Computed values

At the PBE level, HfZr2TiO8 [Cm] (+0.75% uniaxial strain along [100]) shows a lattice constant a of 11.28 Å, a lattice constant b of 3.966 Å, a lattice constant c of 7.902 Å, a density of 5.399 g/cm³, a mean distance to the nearest neighbour of 2.017 Å and a shortest distance from O to its first shell of neighbours of 1.922 Å.
According to PBE, Co3AuSb8 [R-3] has a lattice constant a of 9.170 Å and a lattice constant c of 10.69 Å.
According to PBEsol, monoclinic YScGaN₃ [Cm] ((001) biaxial strain, ε = +3%) has a lattice constant a of 14.61 Å, a lattice constant b of 3.322 Å, a lattice constant c of 6.301 Å, a density of 5.534 g/cm³, a mean distance to the nearest neighbour of 2.167 Å and a shortest distance from N to its first shell of neighbours of 1.986 Å.
At the PBE level, rhombohedral VNiF [R3m] ((0001) biaxial strain, ε = -0.75%) shows a lattice constant a of 2.601 Å, a lattice constant c of 17.60 Å, a density of 6.217 g/cm³, a mean distance to the nearest neighbour of 2.201 Å, a shortest distance from Ni to its first shell of neighbours of 2.444 Å and a longest distance from Ni to its first shell of neighbours of 2.601 Å.
According to PBE, Fe2Rh8As3P2 [R-3m] has a lattice constant a of 3.972 Å and a lattice constant c of 48.74 Å.
At the PBEsol level, monoclinic Ag₂GeO₂ [C2/c] (uniaxially strained by +1% along [001]) shows a lattice constant a of 8.051 Å, a lattice constant b of 8.531 Å, a lattice constant c of 5.585 Å, a density of 7.033 g/cm³, a mean distance to the nearest neighbour of 1.995 Å and a shortest distance from O to its first shell of neighbours of 1.920 Å.
According to r2SCAN, Ba2SnTiO6 [Fm-3m] (at 5 GPa) has a lattice constant a of 8.057 Å, a density of 6.822 g/cm³, a mean distance to the nearest neighbour of 2.153 Å and a mean distance from the Sn site to its 6 nearest neighbours of 2.061 Å.
At the PBEsol level, tetragonal WMoC [I4̄m2] (uniaxially strained by -0.8% along [110]) shows a lattice constant a of 4.262 Å, a lattice constant c of 8.003 Å, a density of 13.33 g/cm³, a mean distance to the nearest neighbour of 2.072 Å, a shortest distance from W to its first shell of neighbours of 2.056 Å and a longest distance from W to its first shell of neighbours of 2.132 Å.
At the PBE level, rhombohedral Bi₂RuFeO₆ [R3] ((0001) biaxial strain, ε = -1.5%) shows a lattice constant a of 5.580 Å, a lattice constant c of 14.18 Å, a density of 8.743 g/cm³, a mean distance to the nearest neighbour of 2.078 Å, a shortest distance from Fe to its first shell of neighbours of 1.976 Å and a longest distance from Fe to its first shell of neighbours of 2.174 Å.
At the PBEsol level, Ti3Co3GeSi2 [P-6] shows a lattice constant a of 6.018 Å, a lattice constant c of 3.668 Å, a density of 6.482 g/cm³ and a mean distance to the nearest neighbour of 2.396 Å.
Measurements on unstrained NaPN2 (I-42d) find a = 4.972, c = 6.976 Å (quoted from Landskron et al.). At the PBEsol level, chalcopyrite NaPN2 [I-42d] (-2.4% biaxial strain in the (001) plane) shows a lattice constant a of 4.847 Å, a lattice constant c of 7.227 Å, a density of 3.206 g/cm³, a mean distance to the nearest neighbour of 1.814 Å, a shortest distance from P to its first shell of neighbours of 1.636 Å and a longest distance from P to its first shell of neighbours of 1.636 Å.
At the PBEsol level, a 2D form of Hf₃S₅Se shows a lattice constant a of 6.250 Å, a mean distance to the nearest neighbour of 2.539 Å, a height between the outermost atoms of 3.059 Å, a shortest distance from Se to its first shell of neighbours of 2.661 Å and a longest distance from Se to its first shell of neighbours of 2.661 Å.
According to PBE, hexagonal Sm₆Hf₃W₄Ni [P6₃/mmc] has a lattice constant a of 9.101 Å and a lattice constant c of 9.006 Å.
According to r2SCAN, ZrTaC2 [R-3m] has a lattice constant a of 3.230 Å, a lattice constant c of 15.91 Å, a density of 10.26 g/cm³ and a mean distance to the nearest neighbour of 2.267 Å.
Experiment gives Pd2Ge (Fe2P type, P-62m) at ambient pressure a density of 10.69 g/cm³ (X-ray density). At the PBEsol level, Pd2Ge [P63/mmc] (at 5 GPa) shows a lattice constant a of 4.242 Å, a lattice constant c of 5.487 Å, a density of 11.09 g/cm³, a mean distance to the nearest neighbour of 2.547 Å, a shortest distance from Ge to its first shell of neighbours of 2.449 Å and a longest distance from Ge to its first shell of neighbours of 2.807 Å.
At the PBE level, tetragonal RuCo₂PdSi₈ [P4/mmm] shows a lattice constant a of 3.803 Å, a lattice constant c of 11.78 Å, a density of 5.362 g/cm³ and a mean distance to the nearest neighbour of 2.345 Å.
At the PBEsol level, orthorhombic Ti₂CSi [Pmm2] shows a lattice constant a of 2.798 Å, a lattice constant b of 2.956 Å, a lattice constant c of 6.432 Å, a density of 4.241 g/cm³, a mean distance to the nearest neighbour of 2.263 Å and a shortest distance from Ti to its first shell of neighbours of 2.103 Å.
According to r2SCAN, cubic YAu₂Tl [Fm3̄m] (at a pressure of 1.5 GPa) has a lattice constant a of 7.004 Å, a density of 13.29 g/cm³, a mean distance to the nearest neighbour of 3.033 Å, a shortest distance from Tl to its first shell of neighbours of 3.033 Å, a longest distance from Tl to its first shell of neighbours of 3.033 Å and a change in volume of -1.704 %.
According to PBEsol, orthorhombic BaPbZr₂O₆ [Amm2] ((100) biaxial strain, ε = -1%) has a lattice constant a of 8.367 Å, a lattice constant b of 5.823 Å, a lattice constant c of 5.892 Å, a density of 7.207 g/cm³, a mean distance to the nearest neighbour of 2.157 Å and a shortest distance from O to its first shell of neighbours of 2.029 Å.
At the rev-vdW-DF2 level, WMoS2Te2 [P3m1] shows a lattice constant a of 3.348 Å, a lattice constant c of 13.28 Å, a density of 7.717 g/cm³, a mean distance to the nearest neighbour of 2.532 Å, a shortest distance from W to its first shell of neighbours of 2.440 Å and a longest distance from W to its first shell of neighbours of 2.723 Å.
According to PBE, orthorhombic HfNb₃O₈ [Immm] ((001) biaxial strain, ε = -1%) has a lattice constant a of 6.060 Å, a lattice constant b of 6.796 Å, a lattice constant c of 6.999 Å, a density of 6.743 g/cm³, a mean distance to the nearest neighbour of 2.035 Å and a shortest distance from O to its first shell of neighbours of 2.014 Å.
According to r2SCAN, Pb3HfZr2O9 [Cmmm] has a lattice constant a of 5.863 Å, a lattice constant b of 17.69 Å, a lattice constant c of 4.134 Å, a density of 8.727 g/cm³ and a mean distance to the nearest neighbour of 2.194 Å.
At the PBE level, Ta2W2C3N [Fmm2] shows a lattice constant a of 5.735 Å, a lattice constant b of 5.926 Å, a lattice constant c of 10.27 Å, a density of 14.84 g/cm³, a mean distance to the nearest neighbour of 2.213 Å and a shortest distance from N to its first shell of neighbours of 2.233 Å.
At the PBE level, InGa2AlP4 [Pm] (+0.5% biaxial strain in the (010) plane) shows a lattice constant a of 6.914 Å, a lattice constant b of 3.959 Å, a lattice constant c of 6.924 Å, a density of 3.764 g/cm³, a mean distance to the nearest neighbour of 2.410 Å and a shortest distance from Al to its first shell of neighbours of 2.368 Å.